Simulation summary

When AlInSc3N5 [C2/m] is calculated with PBE, the E_f is -1.3 eV per atom. When SnWO5 [Pm] is calculated with PBE, the lattice constant a is 3.824 angstrom, the b lattice parameter is 3.794 angstrom, the lattice parameter c is 6.827 angstrom, the mass density is 6.485 g/cm3, the nearest-neighbor distance averaged over all atoms is 1.900 angstrom and the conventional-cell β is 98.51 degrees. When Mo4S3Se4Te [Cm] (uniaxially strained by +1.6% along [010], zero transverse strain) is calculated with LDA, the calculated direct gap Eg,dir is 0.995 eV. When CuAuO [Cmme] is calculated with PBE, the Γ-point frequency of the computational cell's topmost phonon branch is 625.9 cm-1. When MoW3Se8 [Imm2] ((010) biaxial strain, ε = -1%) is calculated with PBE+D3(BJ), the elastic strain energy is 3.013 meV atom⁻¹ and the average in-plane stress (σxx + σyy)/2 (tensile > 0) is -2.389 GPa. When MgPbO3 [Pnma] (at 5 GPa) is calculated with r²SCAN+D3(BJ), the calculated direct gap Eg,dir is 1.199 eV. When In4Ag2LiNaS8 [C2] ((001) biaxial strain, ε = +3%) is calculated with PBEsol, the electron effective mass m* is 0.17 mₑ. We ran PBEsol on cubic pyrochlore Sc2Ge2O7 and found that its lattice constant a is 9.621 angstrom, its mass density is 5.178 g/cm3, its nearest-neighbor distance averaged over all atoms is 1.938 angstrom, its minimum distance from Ge to its nearest neighbors is 1.883 angstrom and its largest Ge–ligand distance in the first coordination shell is 1.883 angstrom. We ran PBEsol on Mo2VLa [P2/m] and found that its near-Fermi-level density of states (DOS, window half-width ≈ 0.2 eV) is 1.089 states/eV per atom, its average vF is 3.151 10⁵ m/s, its Voigt–Reuss–Hill shear modulus is 26.03 GPa, its Young's modulus (Voigt–Reuss–Hill average) is 70.99 GPa, its Voigt-Reuss-Hill Poisson ratio ν_VRH is 0.364 and its longitudinal sound velocity vl (polycrystalline) is 3.823 km s⁻¹. We ran PBE on BiNaS2 [P4/mmm] (at 2 GPa) and found that its calculated bandgap is 0.0 eV. When BiNaS2 (alloy, Fm-3m) is measured, the band gap is 1.4 eV (nanostructure, optical absorption). We ran r²SCAN on a two-dimensional crystal of VSSe (in the MoSSe lattice) and found that its largest on-site spin moment is 1.120 μ_B. We ran LDA on a two-dimensional crystal of NbVS4 and found that its near-Fermi-level density of states (DOS, window half-width ≈ 0.2 eV) is 0.907 states/eV per atom and its largest on-site spin moment is 0.000 μ_B.